Simulation summary

Within r²SCAN, alpha-As2Te3 [C2/m] is found to have a density of 5.74 g/cm³ and a cohesive energy of 2.51 eV/atom. When As2Te3 (C2/m) is measured, the density is 6 g/cm³ (300 K) and the cohesive energy is 2.64 eV per atom (heats of formation).
Within HSE, cubic lithium zinc antimonide is found to have an energy of formation of -0.46 eV/atom.
Mn2Ca3O7 [Cmc2_1] was studied in r2SCAN+U, where its largest altermagnetic splitting equals 0.12 eV, its mean altermagnetic splitting equals 0.015 eV and its lead of the best altermagnetic order over the best other equals -0.1 meV per magnetic atom.
NpSc6O12 [R-3] was studied in r²SCAN (remark: the magnetic order is undecided), where its net moment equals 0.05 μB/atom.
PtNdSb [P6_3mc] was studied in r²SCAN (remark: 4f moments left out), where its net moment equals 0.00 μB/atom.
Within r²SCAN, MoWC [Pna2_1] is found to have a density of 13.00 g/cm³, an energy above competing phases of 47 meV/atom, a cohesive energy of 7.15 eV/atom and a states at Fermi level of 0.48 per eV per atom.
grattarolaite (Fe3O3(PO4)) [R3m] was studied in r2SCAN+U, where its density equals 4.03 g/cm³ and its energy above competing phases equals 6 meV/atom. As measured, it has a density of 4.06 g/cm³ (single crystal, 298 K, X-ray diffraction).
elpasolite ScNaCs2F6 was studied in r²SCAN, where its density equals 4.33 g/cm³, its energy above competing phases equals -34 meV/atom and its cohesive energy equals 4.76 eV/atom.
BiEuBa2O6 [R-3] was studied in HSE, where its net moment equals 0.60 μB/atom.
Within HSE06+D3, TlCu2O2 [Imma] is found to have a volume of 14.5 Å³/atom. In the lab, it shows a volume of 14.99 Å³/atom (diffraction).
Within r²SCAN, RuAgF6 [R-3] is found to have a net moment of 0.00 μB/atom.
Within r²SCAN, NbBe4B [P-6m2] (no spin) is found to have a density of 4.36 g/cm³, a cohesive energy of 4.84 eV/atom and a states at Fermi level of 0.18 per eV per atom.